DFT results

r2SCAN-L gives Mg_Al in D0c AlPt₃ (12.5% Mg) a density of states within about 0.4 eV of the Fermi level of 0.570 states/eV per atom.
PBEsol gives neutral Hᵢ in La₅Zn₃ (space group No. 123) (32-atom cell, Zn-rich) a formation energy of -0.8 eV.
MACE-MPA-0 (machine-learned potential) gives neutral Vac_Al (next to 10 Al and 2 Cu) in Al₇Cu (space group No. 225) (64-atom cell, Al-rich) a formation energy of 0.6 eV.
LDA predicts that Cl_C in C₂GeInMo₄ (space group No. 187) (1 in 8) (remark: doubtful: it includes the strain energy of another functional's geometry) has a substitution energy of 2.8 eV.
HISS gives Au2In2Bi (space group Cmc21) a theoretical band gap of 0.0 eV.
PET-MAD-S 1.6 (machine-learned potential) predicts that neutral Au_Sb in ordered Cs₂AuAs₀.₅Sb₀.₅ (space group No. 38) (32-atom cell, from the pure elements) has a formation energy of 2.1 eV.
PET-OMat-S (machine-learned potential) gives the (10-10) surface plane of Co₂Ga₃RhZr₃ (space group No. 189) (18.0 Å film) a surface energy of 1.9 J/m².
PBEsol gives neutral Vac_La in La₄Sn₃ (space group No. 220) (28-atom cell, Sn-rich) a formation energy of 1.7 eV.
TPSSh gives As_Sb in tetradymite-type Sb₂SeTe₂ (space group No. 166) (7.14% As) (remark: doubtful: differences from other cells or methods may come from unequal k-meshes, smearings or other settings) a theoretical widest gap near the Fermi level of 0.453 eV and a theoretical gap between filled and empty levels of 0.453 eV. In experiments on undoped Sb2SeTe2 (R-3m), the band gap is 0.34 eV (296 K, optical transmission).
PBEsol gives LaLiSn₂ (space group No. 63) a theoretical band gap of 0.0 eV.
PBEsol gives a (10-10) film of IrPt2 (about 12 Å thick ({211} on the underlying cubic axes), with Pd for the outermost Pt) a density of states within about 0.2 eV of the Fermi level of 1.551 states/eV per atom.
vdW-DF-cx predicts that Ag₂BaF₁₂ (space group No. 115) has a mean electron effective mass of 0.71 electron masses.
LDA gives Mg3PtGa3Ge2 (space group P-62m) a density of states within about 0.4 eV of the Fermi level of 0.205 states/eV per atom.
PET-MAD-S 1.6 (machine-learned potential) gives the (100) surface plane of Cu₂GeSe₂Te (space group No. 44) (8.1 Å film) a surface energy of 0.4 J/m².
PBEsol gives fcc nickel a density of states within about 0.4 eV of the Fermi level of 1.521 states/eV per atom, a spin polarisation near the Fermi level of -65.21 % and a largest spin moment on one atom of 0.616 μB. Experimentally, it has an ordered moment of 0.6 μB (fcc, for Ni, 0 K, neutron diffraction).
r2SCAN gives neutral Sb_In (site 7 of 8) in ordered InP₀.₈₇₅Sb₀.₁₂₅ (space group No. 160) (48-atom cell) a mean outward shift of the defect site's first shell of neighbours of 0.127 Å and a largest shift of a host atom of 0.331 Å.